DFT results

A two-dimensional crystal of bismuth trisulfide was studied in HSE06@PBE, where its ionization potential equals 6.82 eV.

Within DFT (LDA), HfSnO4 [P4/mmm] (at a pressure of 12 GPa) is found to have a calculated smallest direct gap of 0.727 eV.

TaNbN2 [P-6m2] was studied in DFT-PBE, where its density of states within about 0.2 eV of the Fermi level equals 0.196 states/eV per atom and its mean Fermi velocity equals 4.430 10⁵ m/s.

Sn3SSe5 [P3m1] was studied in DFT (LDA) (remark: doubtful: it includes the strain energy of another functional's geometry), where its energy of formation equals -0.36 eV per atom.

Within PBE+D3(BJ), ZnS [F-43m] (on the lattice of ZnSe) (remark: without LO-TO splitting) is found to have a top optical phonon of 207 cm⁻¹. In the lab, unstrained ZnS (F-43m) shows a highest zone-centre phonon of 276.9 cm⁻¹ (inelastic neutron scattering at room temperature).

Within DFT-PBE, a sheet of SnGeSSe (remark: doubtful) is found to have an electron affinity of 3.76 eV.

Within PBE+D3(BJ), Sn4S5Se3 [Cm] is found to have a volume of 23.7 Å³ per atom.

ferberite (iron(II) tungstate) [P2/c] (shear strain of +1.5% between the [100] and [010] directions) was studied in MACE-MPA-0 (machine-learned potential), where its energy relative to the unstrained cell equals 0.229 meV/atom and its shear stress equals 0.406 GPa.

Within r2SCAN+D3(BJ), InGaS2 [P-6m2] is found to have a shear modulus (Hill average) of 19.27 GPa, a Young's modulus (Hill average) of 48.50 GPa, an elastic constant C11 of 96.72 GPa, an elastic constant C12 of 29.14 GPa and an elastic constant C13 of 9.23 GPa.

K3Re2OBr10 [I4/mmm] (-3% [001] uniaxial strain, lateral dimensions fixed) was studied in DFT-PBEsol, where its largest spin moment on one atom equals 1.098 μB, its energy relative to the unstrained cell equals 2.443 meV/atom and its uniaxial stress, positive in tension equals -0.897 GPa.

Within DFT-r2SCAN, ScInN2 [P4/mmm] (under uniaxial strain of +1% in the [110] direction) (remark: doubtful) is found to have a hole mass (harmonic mean over directions) of 0.593 m_e.

BFN [P4/mmm] was studied in LDA+U (remark: not the ground state), where its net moment equals 0.49 μB per atom.

Within WC, Ti2SiN4 [I-42d] (remark: doubtful: it includes the strain energy of another functional's geometry) is found to have an energy of formation of -1.49 eV per atom.

Sr [C2/m] was studied in rev-vdW-DF2 (remark: doubtful: differences from other cells or methods may come from unequal k-meshes, smearings or other settings), where its bulk modulus equals 12 GPa. In the lab, Sr (fcc, Fm-3m) shows a bulk modulus of 12 GPa.

Al4TeSe2S [P3m1] was studied in PET-MAD-S 1.6+D3(BJ) (machine-learned potential), where its energy of formation equals -0.74 eV per atom.

Ga2S3 [R-3c] (on the lattice of In2S3) was studied in HSEsol, where its calculated band gap equals 0.00 eV. Experimentally, unstrained Ga2S3 (Cc) has a band gap of 2.8 eV.

Within PET-OMat-S (machine-learned potential), PtCoAl [P3m1] is found to have a shear modulus (Hill average) of 67.65 GPa, a Young's modulus (Hill average) of 178.5 GPa, an elastic constant C11 of 253.4 GPa, an elastic constant C12 of 121.4 GPa, an elastic constant C13 of 100.1 GPa and an elastic constant C33 of 338.7 GPa.

In2B3P5 [Fmm2] (at a pressure of 0.5 GPa) was studied in DFT (LDA), where its density of states within about 0.2 eV of the Fermi level equals 0.084 states/eV per atom.

Within SevenNet-l3i5 (machine-learned potential), MnHfO3 [R3c] (biaxially strained by +1.5% in the (0001) plane) is found to have an energy relative to the unstrained cell of 4.826 meV/atom and a mean in-plane stress, positive in tension of 4.179 GPa.

Within DFT-r2SCAN, Ag3CuIn8 [C222] (under uniaxial strain of -2.4% in the [100] direction) is found to have a density of states within about 0.4 eV of the Fermi level of 0.341 states/eV per atom and a uniaxial stress, positive in tension of -1.281 GPa.

Within DFT-PBEsol, ScYTa2O8 [C2] is found to have a lowest optical phonon at the zone centre (negative if imaginary) of 114.4 cm⁻¹.

RuAsP [Pmn21] (-2.25% [001] uniaxial strain, lateral dimensions fixed) was studied in DFT-PBEsol, where its calculated band gap equals 0.39 eV. In experiments on unstrained RuAsP (phase not stated), the band gap is 0.8 eV.

Pb2ZrSnO6 [Cm] was studied in DFT (LDA), where its calculated band gap equals 2.51 eV.

Within vdW-DF-C09, WMoO6 [Pmc21] (+1.5% biaxial strain parallel to (001), zero out-of-plane strain) is found to have a hole mass (harmonic mean over directions) of 1.754 m_e.

Within DFT (LDA), In5PAs2Sb2 [R3m] (remark: without LO-TO splitting) is found to have a top optical phonon of 303 cm⁻¹.

Within DFT (LDA), InGaAl2N4 [P-6m2] (at a pressure of 8 GPa) is found to have a hole mass (harmonic mean over directions) of 0.576 m_e.

trigonal barium silicide [P-3m1] (at a pressure of 1 GPa) was studied in DFT-PBEsol, where its volume equals 24.2 Å³ per atom. When BaSi2 (P-3m1) at ambient pressure is measured, the volume is 25.20 Å³/atom (diffraction).

VMoCl4 [P2/m] was studied in rev-vdW-DF2, where its lattice constant a equals 5.551 Å, its lattice constant b equals 3.290 Å, its lattice constant c equals 6.267 Å, its density equals 4.189 g/cm³, its mean distance to the nearest neighbour equals 2.447 Å and its β of the conventional cell equals 91.24 °.

Within PBE+U, Eu3Fe2Rh6B6 [Fmmm] is found to have a volume of 13.4 Å³ per atom.

4H-SiC [P63mc] (+2.4% biaxial strain in the (0001) plane, other dimensions held) was studied in HSE06@PBE, where its calculated smallest direct gap equals 4.321 eV. Experiment gives unstrained SiC (cubic, F-43m) a smallest direct gap of 6.0 eV (300 K).

zinc(II) selenide [P4/nmm] was studied in PBE+D4, where its energy of formation equals -0.51 eV per atom. As measured, ZnSe (F-43m) has a formation enthalpy of -163 kJ/mol (298 K).

Within GFN1-xTB (tight binding), a two-dimensional crystal of molybdenum(IV) sulfide is found to have a calculated band gap of 1.24 eV.